Computed values

| Crystal | Symmetry | Case | Method | Remark | Result | experiment |
|---|---|---|---|---|---|---|
| orthorhombic InMgPd6 | Cmmm, #65 | - | HSE06 | doubtful: it includes the strain energy of another functional's geometry | E_form -0.63 eV per atom | - |
| 24R-carborundum | R3m, #160 | O_C (site 3 of 8), doped with 12.5% oxygen | HSE06 | - | calculated widest DOS gap near the Fermi level EF 0.877 eV; calculated E_LUMO − E_HOMO 0.877 eV | undoped SiC (24-layer polytype, R3m): band gap 2.73 eV (the lowest indirect exciton gap, at an unstated temperature) |
| monoclinic AlGa3InP5 | Cm, #8 | - | PBEsol | - | incompressibility 81 GPa | - |
| orthorhombic InAuHf(001) | Cmcm, #63 | 5.1-Å-thick slab | HSE06 | - | calculated energy band gap 0.00 eV | - |
| tetragonal Mg2KRbSb2 | P4mm, #99 | - | r2SCAN | - | stiffness matrix element C44 10.10 GPa; Poisson's ratio (Voigt–Reuss–Hill average) 0.242; polycrystalline longitudinal sound velocity 3.514 km/s; S-wave velocity of the polycrystalline material 2.049 km/s; Debye characteristic temperature from elastic data 210.6 K | - |
| PdAsO4 | I41md | (110) surface, 9.2 Å film | r²SCAN+D3(BJ)-ATM | - | electron affinity (EA) 7.31 eV | - |
| beta-SrCN2 | R-3m | (11-20) surface, 7.9 Å film | SG4 | - | E_vac − E_VBM 3.97 eV | - |
| rhombohedral BeCs4P2 | R-3m, #166 | - | HSE06 | - | unit-cell parameter a 6.110 Å; lattice parameter c 26.57 Å; mass density 3.494 g/cc; avg. NN distance rNN 2.917 Å; average nearest-neighbor distance for phosphorus atoms 1.991 Å | - |
| K2CdSnS4 | I-4 | (100) surface, 18.1 Å film | HSE06 | - | calculated energy band gap 2.89 eV | bulk K2CdSnS4 (monoclinic): band gap 2.2 eV |
| Al2PSb | R3m | (11-20) surface, 4.1 Å film | PBEsol | - | electron affinity (EA) 3.83 eV | - |
| monoclinic Zn3HgSSe3 | Cm, #8 | - | HSE06 | - | calculated Eg^dir 1.540 eV | - |
| monoclinic MnLiF4(110) | P21/c, #14 | 8.5-Å-thick slab | PBEsol | - | E_vac − E_VBM 6.45 eV | - |
| tetragonal NbVO4 | I41/a, #88 | - | BEEF-vdW | - | maximum atom-resolved spin moment 1.771 Bohr magnetons | - |
| fcc elemental iron | Fm-3m, #225 | Ag_Fe, substitution level 1/27 | MS-PBEl | - | average DOS within approximately ±0.4 eV of the Fermi level 1.019 states/eV per atom; electron spin polarization in an energy window around EF -67.28 %; net spin magnetic moment per cell 71.57 Bohr magnetons; maximum atom-resolved spin moment 2.773 Bohr magnetons | - |
| cubic MoNb2Ti(110) | F-43m, #216 | 9.1-Å-thick slab | mBEEF | - | WF 4.46 eV | - |
| TaMoIr3Co3 | Amm2 | - | PBEsol | - | average DOS within approximately ±0.4 eV of the Fermi level 0.755 states/eV per atom | - |